DFT results

crystal  symmetry  case  functional  remark  result  expt.
Ni2In2Sb  P-3m1  -  r2SCAN  -  N(E) within ~0.2 eV of EF 0.487 states/eV per atom  -
Sr₄ZnIn  P4/mmm  -  r2SCAN+SOC  -  average volume per atom 39.0 Å^3/atom  -
BaV₂P₂  I4/mmm  -  SOGGA11  -  average volume per atom 20.6 Å^3/atom  -
In₂NSb  R3m  -  PBEsol  -  enthalpy of formation 0.15 eV atom⁻¹  -
BeZn₂CdS₄  P4̄2m  lattice parameters set to BeZn₂CdSe₄ values  PBEsol  without LO-TO splitting  highest Γ-point phonon frequency 372 cm^-1  -
Sc₃GeSe₂  Immm  +3% uniaxial strain parallel to [100]  MACE-MPA-0 (machine-learned potential)  -  E(ε) − E(0) 5.787 meV/atom; stress along the uniaxial loading direction (positive for tension) 2.960 GPa  -
Al₄NP₂Bi  P4̄m2  -  BEEF-vdW  -  enthalpy of formation -0.33 eV atom⁻¹  -
Pb₆CdSTe₆  R3m  -  r2SCAN-L  doubtful: it includes the strain energy of another functional's geometry  enthalpy of formation -0.51 eV atom⁻¹  -
MoAuAl  I4mm  on the lattice of NbAuAl  HSE12s  -  calculated energy band gap 0.00 eV  -
BSi2Bi  I-42d  -  SevenNet-0 (machine-learned potential)  -  average volume per atom 20.3 Å^3/atom  -
ordered Ga₂S₂Te₀.₅Se₀.₅  Imm2  -  PBEsol  -  conduction-band effective mass 0.41 m₀  -
Bi₃AsTe₆  R3m  -  HSEsol  -  calculated Eg^dir 0.573 eV  -
Pb₂GeSeTe₂  Imm2  -  DD-r2SCANH  -  calculated Eg^dir 0.978 eV  -
Bi2O2Te  I4/mmm  +3% uniaxial strain along [001], other dimensions held  r2SCAN  -  mean nearest-neighbor separation 2.577 Å; shortest Bi–neighbor distance in the first coordination shell 2.349 Å; longest Bi bond length in the first coordination shell 2.349 Å  -
GaAl₆BN₈  P4̄m2  -  PET-OMat-S (machine-learned potential)  -  average volume per atom 10.1 Å^3/atom  -
WP2  C2/m  -  PBEsol  -  Debye temperature ΘD from the average sound velocity 494.2 K  WP2 (orthorhombic Cmc2_1, Cmc21): Debye temperature = 564 K (single crystal, calorimetric, heat capacity)